Simulation summary

Compound & Space group & Case & Theory & Result & experiment \\
\hline
LiYS$_2$ & R$\bar{3}$m & - & DFT-PBEsol & lattice constant a 3.862 Å; lattice constant c 18.23 Å; density 3.384 g/cm³; mean distance to the nearest neighbour 2.694 Å & a = 3.898, c = 18.56 Å \\
ordered AgIn$_{0.5}$Ga$_{0.5}$Se$_{0.5}$Te$_{1.5}$ & P1 & pressurized to 4 GPa & DFT-HSE06 & lattice constant a 6.172 Å; lattice constant b 6.253 Å; lattice constant c 7.358 Å; density 6.228 g/cm³; mean distance to the nearest neighbour 2.540 Å; shortest distance from Ga to its first shell of neighbours 2.401 Å & - \\